DFT results

With PET-MAD-S 1.6 (machine-learned potential), we obtain for Cd₄ZnSeTe₄ (No. 8) a formation energy per atom of -0.62 eV per atom. Calculations on the (112̄0) surface of SrRuOsO₆ (strontium ruthenium osmium oxide) (No. 149) (film 7.9 angstroms in thickness) with PBEsol yield an average nearest-neighbor distance of 1.918 Å, a z_max − z_min of the slab's atomic positions of 7.607 Å and a minimum distance between any two atoms of 1.740 Å. With HSE06, we obtain for a (100)-oriented film of Ca₂CuFeO₃S (~8 Å thick, outermost Fe replaced by Al) a max. atomic spin moment ms of 4.003 μ_B. With r²SCAN+SOC, we obtain for Hf replacing Ta (Hf_Ta) in ordered Ta₀.₄Nb₀.₆Ru (No. 10) (1 out of 6) an average DOS within approximately ±0.4 eV of the Fermi level of 0.569 states/eV per atom. Calculations on rock-salt calcium telluride with PBEsol yield an incompressibility of 41 GPa. In experiments on it, the bulk modulus is 41.8 GPa (high-pressure X-ray diffraction). With r²SCAN+D3(BJ), we obtain for Sn replacing Bi (Sn_Bi) (site 2 of 2) in CaBi₂ZrO₆ (calcium bismuth zirconium oxide) (No. 146) (1 out of 8) a ΔE_sub of 0.53 eV. Calculations on the (11-20) surface of Ti2GaC (R-3m) (7.6 Å film) with LDA yield a work function Φ of 3.42 eV. With r²SCAN+SOC, we obtain for the (11-20) surface of TlCdAsBr6 (P312) (6.9 Å film) (remark: doubtful: it includes the strain energy of another functional's geometry) an E_surf of 0.08 J/m². With HSE06, we obtain for the (110) surface of MnGa₂O₄ (manganese gallate) (No. 12) (film 14.3 angstroms in thickness) (remark: not the ground state) an average nearest-neighbor distance of 1.895 Å, a z_max − z_min of the slab's atomic positions of 13.19 Å and a minimum distance between any two atoms of 1.788 Å. With PBEsol, we obtain for the (100) surface of RbKBi2O4 (C2) (16.3 Å film) an E_surf of 0.42 J/m². With PBEsol, we obtain for Fe substituting for Ni in Co2NiB (C2) (1 in 8) an average DOS within approximately ±0.4 eV of the Fermi level of 1.012 states/eV per atom, a spin polarization around the Fermi energy of -48.13 %, a M_tot per cell of 22.24 μ_B and a max. atomic spin moment ms of 2.133 μ_B. With optPBE-vdW, we obtain for the La₂OSe₂ (110) surface (No. 36) (film 12.0 angstroms in thickness) an ionization energy of 5.13 eV. With AM05, we obtain for Nb2F5 (Im-3m) (remark: doubtful: the average over energy may be far from the value at the Fermi level itself, and can even change the other way) an average DOS within approximately ±0.4 eV of the Fermi level of 0.134 states/eV per atom. With PBEsol, we obtain for a neutral Hf vacancy in ScHfPt6 (P4/mmm) (32-atom cell) an average outward relaxation of the first-neighbor shell around the defect of -0.028 Å and a maximum host-atom displacement of 0.032 Å. Calculations on the (100) surface of Mg-Zn-Al compound Mg₂Zn₂Al (No. 127) (film 13.2 angstroms in thickness) with HSE06 yield a theoretical bandgap energy of 0.00 eV. With r2SCAN, we obtain for the HfPo (112̄0) surface (No. 194) (film 7.4 angstroms in thickness) a work function Φ of 3.67 eV.